Calculated properties

HfZnAl2 (Cmcm), (010) surface; r2SCAN; surface energy γ: 1.53 J/m²
Sr$_{6}$Nb$_{7}$O$_{21}$ (strontium niobium oxide) (R$\bar{3}$); r2SCAN; compression modulus: 194 GPa
sulvanite Cu$_{3}$NbS$_{4}$ (P$\bar{4}$3m); ensemble Monte Carlo (on r²SCAN's valleys corrected by HSE06); electron mobility parallel to the electric field at 600 K (Monte Carlo): 23 cm² V⁻¹ s⁻¹; average energy per electron at 600 K in an electric field of 100 kV/cm: 0.105 eV; mean electron velocity over the first 50 nm of travel (E = 100 kV/cm, T = 600 K): 0.18 10⁷ cm/s; 600 K electron drift velocity under an applied field of 100 kV/cm: 0.18 10⁷ cm/s
Th-Sc compound Th$_{5}$Sc$_{3}$ (Cmmm); r2SCAN; magnetization M: 0.00 μB/atom
chalcopyrite CuGaTe$_{2}$, temperature: 300; PBEsol; maximum directional κ$_{lat}$ at T = 300 K from the phonon BTE with PBEsol force constants: 12.90 W m⁻¹ K⁻¹; directionally averaged isotopically pure lattice thermal conductivity κ$_{lat}$ at 300 K from the Boltzmann transport equation with the PBEsol functional: 13.14 W m⁻¹ K⁻¹; relative contribution of four-phonon processes to the scattering of heat-carrying modes at 300 K, from the Boltzmann transport equation with the PBEsol functional: 17.6 %; PBEsol BTE phonon MFP at 50% thermal conductivity accumulation at 300 K: 184.5 nm; κ$_{L}$ along a at 300 K (PBEsol, phonon BTE): 12.90 W m⁻¹ K⁻¹; κ$_{ph}$,b (300 K, PBEsol BTE): 12.90 W m⁻¹ K⁻¹ [measured: thermal conductivity 8 W/(m K) (polycrystal, 295 K, laser flash with Dulong-Petit heat capacity)]
SrP2 (P21/c); a photodiode's simulation (drift-diffusion, with HSE06's gap and carriers and r²SCAN+rVV10's spectrum); η × f$_{3dB}$: 0.00 GHz
GaCr4Te8 (F-43m); time-dependent r²SCAN; position of the main maximum of −Im(1/ε) in TD-DFT: 17.1 eV
MnGeF6 (Fm-3m), (100) surface; r²SCAN+U; surface energy γ: 0.37 J/m²
Cu2Sc2O5 (Pna21); r²SCAN+U; volume: 11.2 Å³/atom [measured: volume 11.26 Å³/atom (diffraction)]
Ca-Rh-Sn compound CaRhSn$_{2}$ (Cmcm); r2SCAN; volume: 22.2 Å³/atom
Ca$_{4}$O$_{20}$Si$_{4}$Sn$_{3}$Ti (P$\bar{1}$); PBE0; magnetization M: 0.00 μB/atom
Ra4Ir2O9 (P-3m1); r2SCAN; compression modulus: 87 GPa
Sc-Ru compound Sc$_{5}$Ru$_{3}$ (P6$_{3}$/mcm); PBEsol; volume: 18.3 Å³/atom
Zr$_{4}$N (zirconium nitride) (P$\bar{3}$m1), (01$\bar{1}$1) facet; r2SCAN; work function Φ: 3.64 eV
defect chalcopyrite In$_{2}$Te$_{4}$Zn; DD-RSH-CAM with spin-orbit coupling; calculated VBM–CBM gap: 1.65 eV [measured: band gap 1.4 eV (roughly, a direct gap, at an unstated temperature, by optical absorption)]
BiO$_{8}$P$_{2}$Y (I$\bar{4}$m2); r2SCAN; r2SCAN-BTE phonon thermal conductivity at 300 K, maximised over all directions: 9.29 W m⁻¹ K⁻¹
Li-Mg-Sn compound Li$_{6}$MgSn$_{2}$ (Pnnm); r2SCAN; rms group velocity of electrons at the Fermi energy: 6.87 10⁵ m/s; Drude plasma frequency for E ∥ a: 2.76 eV; ω$_{p}$ (E ∥ b): 2.44 eV; c-axis plasma frequency: 3.20 eV
Cu$_{5}$MgO$_{8}$ (copper magnesium oxide) (I$\bar{4}$m2); Boltzmann equation in r²SCAN+U; coherence fraction κ$_{C}$/κ$_{L}$ at 300 K (r2SCAN+U, BTE): 2.61 %; mean relative phonon linewidth at 300 K (r2SCAN+U): 1.2 %
Na2Zn16Al (R3m); r2SCAN; G: 34 GPa; tensile modulus: 87 GPa
Ga$_{3}$AlSe$_{4}$ (gallium aluminum selenide) (P6$_{3}$mc); strained cells' levels (r²SCAN, without spin-orbit coupling); valence-band deformation potential: 3.5 eV
Sc3TlN (No. 221); G0W0@r²SCAN; hot-electron lifetime at 2 eV (G0W0): 2.86 fs; G0W0 electron inelastic mean free path at 2 eV: 0.8 nm; G0W0 electron inelastic mean free path at 5 eV: 0.4 nm; quasihole lifetime at 2 eV from one-shot GW: 6.8 fs; hole λ$_{inel}$ (2 eV, G₀W₀): 2.3 nm
Mn$_{2}$V$_{3}$O$_{8}$ (manganese vanadium oxide) (P6$_{3}$mc), temperature: 300; Boltzmann equation in r²SCAN+rVV10; average phonon linewidth-to-frequency ratio at 300 K from the Boltzmann transport equation with r2SCAN: 2.95 %; coherence fraction κ$_{C}$/(κ$_{P}$ + κ$_{C}$) at 300 K from r2SCAN BTE calculations: 12.47 %
CaAu$_{2}$Si$_{2}$ (calcium gold silicide) (I4/mmm); r2SCAN; intrinsic resistivity at 300 K: 13.3 μΩ·cm
AlCrW$_{2}$O$_{8}$ (aluminum chromium tungsten oxide) (Cm), temperature: 300; r²SCAN+U; relative weight of four-phonon processes in the scattering of heat-conducting phonons at 300 K (r2SCAN+U Boltzmann transport): 3.4 %; thermal-conductivity-weighted median phonon mean free path Λ$_{50}$ at 300 K (Boltzmann transport, r2SCAN with Hubbard U): 63.0 nm